Calculated properties

Task: estimate the r2SCAN+U result for CrBe2LiO4 (space group #160).
Answer: V/N 7.8 Å3/atom

Task: estimate the r2SCAN result for RuMgLaSrO6 (space group #146).
Answer: highest magnetic moment on any atom 1.54 μ_B, saturation magnetic polarisation J_s 0.00 T and E(lowest non-FM order) − E(FM) -33 meV per magnetic atom

Q: What does HSE06 give for TiK2S3 (space group #15)?
A: The calculated minimum direct energy gap is 2.18 eV.

Q: What does r2SCANh give for MoSnSiO7 (space group #1)?
A: The heat of formation is -2.20 eV atom⁻¹.

Task: estimate the PBE result for CrKGeTe3 (space group #162).
Answer: heat of formation -0.35 eV atom⁻¹

Task: estimate the optB86b-vdW result for CaCs2SbI (space group #129).
Answer: net spin moment 0.00 μB per atom

Q: What does HSE06 give for chalcopyrite BeGeP2?
A: The calculated minimum direct energy gap is 1.92 eV.

Q: What does PBE give for CaBa2Cl6 (space group #225)?
A: The V/N is 28.5 Å3/atom.

Q: What does r2SCAN give for IrW2B2 (space group #65)?
A: The shear elastic modulus is 168 GPa and the elastic modulus (E) is 433 GPa.

Q: What does r2SCAN give for NaO2 (space group #58)?
A: The D_calc is 2.31 g cm⁻³, the energy relative to competing phases is -45 meV/atom and the atomization energy per atom is 3.11 eV atom⁻¹.
Experiment gives NaO2 (Pnnm) a density of 2.25 g/cm³ (marcasite type (III), below -77 C).

Q: What does PBEsol+DMFT at 600 K give for Mn3WO6 (space group R-3)?
A: The magnetic-ion contribution to the states at the poorer edge of that gap is 2 %.

Q: What does r2SCAN give for RuReVP (space group #82)?
A: The V/N is 13.1 Å3/atom.

Q: What does r2SCAN+rVV10 give for GaCsCl4 (space group #82)?
A: The V/N is 29.3 Å3/atom.
Experiment gives GaCsCl4 (Pnma) a volume of 32.73 Å³/atom (diffraction).

Task: estimate the r2SCAN+rVV10 result for BaTeO3 (space group R3c).
Answer: heat of formation -2.12 eV atom⁻¹

Q: What does r2SCAN+rVV10 give for ordered Cs0.75K0.25Cl (space group #123)?
A: The D_calc is 3.73 g cm⁻³, the energy relative to competing phases is 25 meV/atom and the atomization energy per atom is 3.37 eV atom⁻¹.

Task: estimate the GW (G0W0 from r2SCAN) result for Cd2Ba3O3Se2 (space group #160) (start: r²SCAN).
Answer: calculated band gap E_g 3.26 eV

Task: estimate the PBE result for LaNiN (space group P42/mmc).
Answer: V/N 16.6 Å3/atom

Q: What does r2SCAN give for CsMgN9 (space group #148)?
A: The net spin moment is 0.00 μB per atom.

Task: estimate the r2SCAN+rVV10 result for full-Heusler BiAuSr2 (NM calculation).
Answer: V/N 30.9 Å3/atom

Q: What does DD-r2SCANH give for MgNa2C4 (space group #115)?
A: The bandgap difference (lowest direct − fundamental, DD-r2SCANH) is 0.07 eV.

Q: What does vdW-DF3-opt2 give for alpha-PtO2 (space group #164)?
A: The heat of formation is -0.60 eV atom⁻¹.
Experimentally, PtO2 (phase not stated) has a formation enthalpy of -134 kJ/mol, or -0.464 eV/atom (298 K).

Q: What does r2SCAN+U give for Cr4K3O12 (space group #146)?
A: The heat of formation is -1.96 eV atom⁻¹.

Q: What does r2SCAN+U+rVV10 give for VNbRb2Br6 (space group #187)?
A: The V/N is 29.9 Å3/atom.

Q: What does PBE give for GaCsSi2S6 (space group #1)?
A: The net spin moment is 0.00 μB per atom.